Q: What does DD-RSH-CAM give for grossular (Al2Ca3O12Si3)?
A: The calculated bandgap energy is 9.2 eV.

Q: What does DFT (r2SCAN) give for LaNi2Sn2 in I4/mmm?
A: The calculated bandgap energy is 0.0 eV.

Q: What does r²SCAN+rVV10 give for Ba2NiZn in R3m?
A: The calculated bandgap energy is 0.0 eV.

Task: estimate the DFT (r2SCAN) result for Nb2Si2W in P4/mbm.
Answer: calculated bandgap energy 0.0 eV

Q: What does DFT (r2SCAN) give for Au2BaSn2 in P4/nmm?
A: The calculated bandgap energy is 0.0 eV.

Task: estimate the r²SCAN0 result for zircon-type ScAsO4 in I41/amd.
Answer: calculated bandgap energy 7.5 eV

Task: estimate the hybrid DFT (HSE06) result for Ag2BeGeO4 in I-4.
Answer: calculated bandgap energy 2.2 eV

Q: What does r²SCANh give for BaO4Sn3 in P-62c?
A: The calculated bandgap energy is 2.7 eV.

Q: What does DFT (r2SCAN) give for In8S in I4/mmm?
A: The calculated bandgap energy is 0.0 eV.

Task: estimate the hybrid DFT (HSE06) result for Ge3Te4 in P1.
Answer: calculated bandgap energy 0.0 eV

Task: estimate the HSE06 with spin-orbit coupling result for Hg3BeSe4 in I-42m.
Answer: calculated bandgap energy 0.7 eV

Task: estimate the hybrid DFT (HSE06) result for Cs2GeLi2O4 in P-1.
Answer: calculated bandgap energy 5.3 eV

Q: What does DD-r²SCANH with spin-orbit coupling give for Al2GaN3 in Cm?
A: The calculated bandgap energy is 5.6 eV.
As measured, Al2GaN3 (alloy, P63mc) has a band gap of 4.87 eV (film, optical transmittance and reflectance).

Q: What does hybrid DFT (HSE06) give for FeNd3O6 in Cmc21 (remark: 4f levels left out)?
A: The calculated bandgap energy is 4.3 eV.

Q: What does evGW0 give for CHf2N4 in P-3m1?
A: The calculated bandgap energy is 3.9 eV.

Q: What does DFT (r2SCAN) give for Fe5Co6Al in P-3m1?
A: The calculated bandgap energy is 0.0 eV.